Calculated properties

Q: What does rVV10 give for a neutral hydrogen interstitial defect in Hf3S4Te2 [P-3m1, #164] (36-atom host supercell)?
A: The density of electronic states g(E) within roughly 0.4 eV on either side of the Fermi level is 0.275 states/eV per atom.

Task: estimate the HLE16 result for a bismuth atom occupying a magnesium lattice site (next to 2 S and 2 Te) in Mg3Zn3S2Te4 [P1, #1] (1-in-9 replacement).
Answer: computed HOMO-LUMO gap 1.110 eV

Task: estimate the rVV10 result for CuS2C2O6F6 [P-1, #2].
Answer: average volume per atom 12.8 Å³ per atom
Measurements on it find a volume of 13.02 Å³/atom (diffraction).

Task: estimate the r²SCAN result for the (001) face of Sr3ZnIn [Cmcm, #63] (slab thickness = 8.5 Å).
Answer: density of electronic states g(E) within roughly 0.2 eV on either side of the Fermi level 0.762 states/eV per atom